Computed values

Compound	Space group	Case	Theory	Remark	Result	observed
beta-TaNO	P21/c	(001) surface, 7.7 Å film	PBE	-	electron affinity 4.95 eV	-
CoPtSi4	R-3m, No. 166	-	PBE	-	density of states within about 0.4 eV of the Fermi level 0.214 states/eV per atom	-
TiSiC2(10-10)	P63mc, No. 186	5.6 Å thin film	PBEsol	-	mean distance to the nearest neighbour 1.887 Å; distance between the film's outermost nuclei 5.027 Å; shortest distance between two atoms 1.797 Å	-
CsCd4P3	R-3m	(11-20) surface, 4.3 Å film	r2SCAN	-	mean distance to the nearest neighbour 2.641 Å; distance between the film's outermost nuclei 4.715 Å; shortest distance between two atoms 2.434 Å	-
Ca4OF6	P42/nmc	-	PBEsol	doubtful	hole mass (harmonic mean over directions) 9.181 m_e	-
wurtzite InP(10-10)	-	3.6 Å thin film	PBEsol	-	surface energy 0.51 J/m²	InP (F-43m): surface energy = 0.86 J/m² (single crystal, (110) face, indentation bend fracture)
CaZn5O6	P3m1, No. 156	neutral zinc vacancy defect (v_{Zn}) (site 3 of 5), 36 atoms/cell	HSEsol	-	calculated widest gap near the Fermi level 2.367 eV; calculated gap between filled and empty levels 0.000 eV; largest spin moment on one atom 0.457 μB	-
SrCuP	P63/mmc, No. 194	-	PW91	-	density of states within about 0.4 eV of the Fermi level 0.134 states/eV per atom	-
MgCd2ZnS2O2	Amm2	-	r2SCAN+rVV10	-	mean electron effective mass 0.20 electron masses	-
Zr3N4	I-43d	-	HSE06@PBE	-	calculated band gap 2.73 eV	Zr3N4 (cubic (c-Zr3N4), I-43d): band gap = 1.6 eV
AlB2-type CrB2(11-20)	-	7.4 Å thin film	PBE	-	calculated band gap 0.00 eV	bulk CrB2 (P6/mmm): band gap = 0 eV (a metal, no gap)
ordered Ge0.5Si0.5O2	Pmn21, No. 31	-	PBEsol	-	formation energy -2.26 eV per atom	-
SrTe	-	(110) surface slab, around 9 angstroms thick, outermost strontium swapped out for zinc	PBEsol	-	mean distance to the nearest neighbour 2.893 Å; height between the outermost atoms 6.913 Å; distance from a replaced site to the nearest atom of the rest of the film 2.686 Å	-
Cd6SSe5	P3m1, No. 156	neutral sulfur antisite on the selenium site (S_{Se}) (site 3 of 5), 36-atom cell, μ_i = μ_i(pure element)	MACE-MPA-0 (machine-learned potential)	-	formation energy 0.00 eV	-
Sb2SeTe2	R3m, No. 160	2D sheet, layer count 2	r2SCAN+D3(BJ)	-	mean distance to the nearest neighbour 2.949 Å; height between the outermost atoms 17.33 Å; mean spacing of the layers 10.09 Å	-
ordered AlP0.5As0.5	P3m1, No. 156	zinc substituting for aluminum (Zn_{Al}) (site 3 of 6), substituted fraction x = 1/24	PBEsol	doubtful: the moment doesn't fit the electron count, so bands are partly filled on this k-mesh	net spin moment of the cell 0.555 μB; largest spin moment on one atom 0.056 μB	-
Al2S3	Cc	N substituting for S (site 3 of 3), 1 in 18	PBE	-	lattice constant a 11.40 Å; lattice constant b 6.494 Å; lattice constant c 7.047 Å; mean distance from the doped site to its 2 nearest neighbours 1.802 Å; change in volume per atom -1.383 %	-
B1 TiC	-	-	PBE	-	formation energy -0.89 eV per atom	formation enthalpy = -43.85 kcal/mol (298 K)
HfZrCN	P3m1	Mo substituting for Hf, 1 in 9	revTPSS	-	density of states within about 0.4 eV of the Fermi level 0.314 states/eV per atom	-
AgRh	P4/mmm, No. 123	-	PBE	doubtful: it includes the strain energy of another functional's geometry	energy of mixing from Rh and Ag in the Fm-3m structure 340.2 meV/atom	-
ordered Sn0.25Si0.75	P3m1, No. 156	-	LDA	doubtful: it includes the strain energy of another functional's geometry	formation energy 0.15 eV per atom	-
SiGe2N4	P21/m, No. 11	-	PBE0@PBE	-	calculated band gap 4.98 eV	-
In2AlGaP3As	Cm, No. 8	-	PBEsol	-	formation energy -0.32 eV per atom	-
MnP-type CrP(0 0 1)	-	5.9 Å thin film	PBEsol	doubtful	surface energy 2.66 J/m²	-
InGaSTe	P-6m2, No. 187	-	LDA	-	calculated band gap 0.00 eV	-
Y2Si3N4O3 melilite(1 0 0)	-	11.5 Å thin film	WC	-	surface energy 2.70 J/m²	-
Ta2CoNiSi2	R3m, No. 160	neutral cobalt vacancy defect (v_{Co}), 24 atoms/cell	PBEsol	-	density of states within about 0.4 eV of the Fermi level 0.296 states/eV per atom	-
SnW2MoS8	P3m1, No. 156	neutral sulfur antisite on the tungsten site (S_{W}) (site 1 of 2), 36 atoms/cell	PBE	-	density of states within about 0.4 eV of the Fermi level 0.149 states/eV per atom	-
Mn2AlSb	P21	(001) surface, 14.8 Å film	revPBE	-	density of states within about 0.2 eV of the Fermi level 0.650 states/eV per atom; spin polarisation near the Fermi level -35.89 %; largest spin moment on one atom 3.673 μB	-
MnP-type PdSi	-	-	PBE	doubtful: it includes the strain energy of another functional's geometry	formation energy -0.51 eV per atom	formation enthalpy = -57.8 kJ/mol
ZrSn2PtSe8	P2/m, No. 10	2D sheet, layer count 2	LAK	-	electron affinity 5.27 eV	-
MgSn2O3(0 1 0)	P21/m, No. 11	4.0 Å thin film	PBE	-	electron affinity 2.77 eV	-